Simulation summary

At the revTPSS level, MnP-type palladium monosilicide shows a mean density of states in a window of roughly ±0.2 eV centred on E_F of 0.248 states/eV per atom.

According to LDA, Mn2WNb [No. 123] (P4/mmm-ordered, unlike-pair fraction 33%) has a mean density of states in a window of roughly ±0.4 eV centred on E_F of 1.360 states/eV per atom.

According to LDA, SnPbSe2 [No. 38] (remark: doubtful: the gap is so narrow that the bands may be inverted) has a directionally averaged hole effective mass (harmonic mean) of 0.074 m0.

According to PET-MAD-S 1.6 (machine-learned potential), eta-Sn4Au [No. 68] ((001) plane strained biaxially by -1%) has an atomic volume of 25.3 Å3/atom. In the lab, unstrained Sn4Au (Aea2) shows a volume of 24.84 Å³/atom (diffraction).

At the rVV10 level, C30H12O4 [No. 2] (under 2 GPa pressure) shows an atomic volume of 8.7 Å3/atom. Experiment gives C30H12O4 (P-1) at ambient pressure a volume of 9.88 Å³/atom (298 K, diffraction).

According to PET-MAD-S 1.6 (machine-learned potential), Zn2Hg4Se5Te [No. 156] has a min. optical phonon freq. at Γ (imag. as negative) of 17.80 1/cm.

At the r2SCAN level, CaMgOS [P63mc] shows a directionally averaged hole effective mass (harmonic mean) of 0.760 m0.

According to PET-MAD-S 1.6 (machine-learned potential), Al2TiO5 (aluminum titanate) [No. 58] ((010) plane strained biaxially by +1%) has a strain energy E_s of 2.036 meV per atom and an avg. in-plane stress (+ = tension) of 2.779 GPa.